Q: What does Stillinger-Weber (force field) give for Hg2Cd3S4Se [R3m, rhombohedral]?
A: The volume is 25.5 Å³ per atom.

Q: What does PET-OMAD-S (machine-learned potential) give for tetragonal PdO [P4_2/mmc, tetragonal]?
A: The volume is 12.3 Å³ per atom.
Measurements on it find a volume of 12.23 Å³/atom (diffraction).

Task: estimate the PBEsol result for ScPdSn [F-43m, cubic].
Answer: volume 21.1 Å³ per atom

Q: What does SevenNet-l3i5 (machine-learned potential) give for NaZnAsO4 [I-4] (-2% uniaxial strain along [100])?
A: The volume is 15.2 Å³ per atom.

Q: What does PET-OMat-S (machine-learned potential) give for Al4BNP4 [R3m, rhombohedral]?
A: The volume is 16.8 Å³ per atom.

Q: What does vdW-DF2 give for Cs2HgSe [Fm-3m, cubic]?
A: The volume is 42.8 Å³ per atom.

Q: What does PET-OMat-S (machine-learned potential) give for Nb2W2TiC5 [P3m1, trigonal]?
A: The volume is 11.0 Å³ per atom.

Q: What does HSE06 give for Ca2La4Sn2AsN [I4/mmm, tetragonal]?
A: The volume is 29.9 Å³ per atom.

Task: estimate the PET-OMat-S (machine-learned potential) result for NaCaLuH6 [P-6] (-1% biaxial strain in the (0001) plane).
Answer: volume 10.7 Å³ per atom

Task: estimate the HISS result for zinc-blende SrO.
Answer: volume 21.5 Å³ per atom
In the lab, SrO (Fm-3m) shows a volume of 17.01 Å³/atom (diffraction).

Q: What does HISS give for LuTaAs2 [P6_3/mmc, hexagonal]?
A: The volume is 19.6 Å³ per atom.

Task: estimate the PBEsol result for La2ZnCu3 [Pmm2, orthorhombic].
Answer: volume 20.3 Å³ per atom

Task: estimate the HSE06 result for Ti2MoRu9 [P-3m1, trigonal].
Answer: volume 13.8 Å³ per atom

Task: estimate the HSE06 result for V2BC [Amm2, orthorhombic].
Answer: volume 8.4 Å³ per atom

Task: estimate the r²SCAN result for TaNb5As2P4 [Imm2, orthorhombic] (-1% biaxial strain parallel to (001)).
Answer: volume 16.3 Å³ per atom

Q: What does GFN1-xTB (tight binding) give for B4AsN3 [P-43m, cubic]?
A: The volume is 7.7 Å³ per atom.

Task: estimate the optB88-vdW result for Be2Zn2TeSe3 [Pm, monoclinic] (+1% biaxial strain parallel to (100)).
Answer: volume 22.0 Å³ per atom

Q: What does SevenNet-l3i5+D3(BJ) (machine-learned potential) give for Rb2CaCdF6 [Fm-3m, cubic]?
A: The volume is 17.9 Å³ per atom.

Task: estimate the PBEsol result for BaPt2As [I-42d, tetragonal] (under 1.5 GPa pressure).
Answer: volume 26.5 Å³ per atom

Q: What does LDA give for ScSi2 [P21/m]?
A: The volume is 15.9 Å³ per atom.
Experimentally, ScSi2 (P6/mmm) has a volume of 14.97 Å³/atom (diffraction).

Q: What does rVV10 give for YGaTe3 [Cmc2_1, orthorhombic]?
A: The volume is 34.8 Å³ per atom.

Task: estimate the r²SCAN result for Al2S2Se [Imm2, orthorhombic].
Answer: volume 22.8 Å³ per atom

Task: estimate the MACE-MPA-0 (machine-learned potential) result for CdZn3S3Te [P3m1, trigonal] (under 0.5 GPa pressure).
Answer: volume 23.8 Å³ per atom

Q: What does rVV10 give for Ta3Nb3S4 [Amm2, orthorhombic]?
A: The volume is 18.3 Å³ per atom.